DFT results

formula & space group & case & functional & remark & highest spin magnetic moment among all atomic sites [μB] & measured \\
\hline
Cr3Al4(100) surface & #139 & film thickness 6.0 Å & MVS & doubtful & 3.889 & - \\
Mg2PN3 & Cmc21 & Y substituting for Mg, 1 in 16 & DFT (r2SCAN) & doubtful: differences from other cells or methods may come from unequal k-meshes, smearings or other settings & 0.222 & - \\
rhombohedral CrCl3 & #148 & - & rev-vdW-DF2 & - & 2.842 & ordered moment 2.86 μB (for Cr, at 5.5 K, by neutron diffraction, on a single crystal) \\
PdCuBr6 & #12 & ultrathin sheet, 1-layer slab & HSE12 & - & 0.621 & - \\
Np2Pd2In & #127 & - & BEEF-vdW & not the ground state & 3.849 & - \\
Rb2RuCl5Br(100) surface & #107 & film thickness 7.0 Å & DFT (r2SCAN) & - & 1.453 & - \\
La2FeCoO6 & R-3 & (11-20) surface, 5.4 Å film & hybrid DFT (HSE06) & - & 3.913 & - \\
CuSeO4 & #62 & - & hybrid DFT (HSE06) & - & 0.801 & ordered moment 0.9 μB (for Cu, give or take 0.1, at 7.2 K, by neutron diffraction, on a powder) \\
Mo2V2S3Se5 & #156 & - & HSE06+D3(BJ) & - & 1.239 & - \\
Mn3GaN & #166 & - & hybrid DFT (HSE06) & - & 2.973 & Mn3GaN (cubic, Pm-3m): ordered moment 2.34 μB (for Mn, 4.2 K) \\
GdBiSO2 & #8 & - & LC-ωPBE & - & 6.809 & - \\
MgLa2MnO6 & #148 & - & r2SCAN+rVV10 & - & 2.582 & - \\
double perovskite Ba2ZnWO6 & - & tantalum-on-tungsten substitution, 1 out of 4 & DFT-PBEsol & - & 0.075 & - \\
LaMnSbO6 & P312 & - & HISS & - & 2.797 & - \\
AuBiO2 & #12 & neutral bismuth-on-gold antisite defect (site 2 of 2), cell size N_atoms = 32 & r2SCAN+D3(BJ)-ATM & doubtful: differences from other cells or methods may come from unequal k-meshes, smearings or other settings & 0.356 & - \\
CuMoO4 & Cmcm & - & rev-vdW-DF2 & - & 0.609 & - \\
Ti2NbVO8 & #71 & - & DFT (r2SCAN) & - & 1.548 & - \\
HoVO4 & I41/amd & (100) surface, 3.6 Å film & rev-vdW-DF2+U & - & 3.940 & - \\
Na4H12N8C8O11F & #8 & - & DFT (r2SCAN) & - & 0.468 & - \\
Fr2PdH6 & #225 & neutral hydrogen interstitial, cell size N_atoms = 36 & r2SCAN+D3(BJ) & doubtful: differences from other cells or methods may come from unequal k-meshes, smearings or other settings & 0.841 & - \\
UNCl(100) surface & #129 & film thickness 7.6 Å & DFT (r2SCAN) & - & 2.125 & - \\
delafossite ScCuO2 & R-3m & Bi substituting for Cu, 1 in 7 & WC & doubtful: differences from other cells or methods may come from unequal k-meshes, smearings or other settings & 0.327 & - \\
MnSn4Te5(110) surface & #79 & film thickness 13.8 Å & DFT (r2SCAN) & not the ground state & 4.545 & - \\
Ta4Rh5 & - & (100) film, about 8 Å thick ({110} on the underlying cubic axes), with Co for the outermost Rh & DFT (r2SCAN) & doubtful & 1.955 & - \\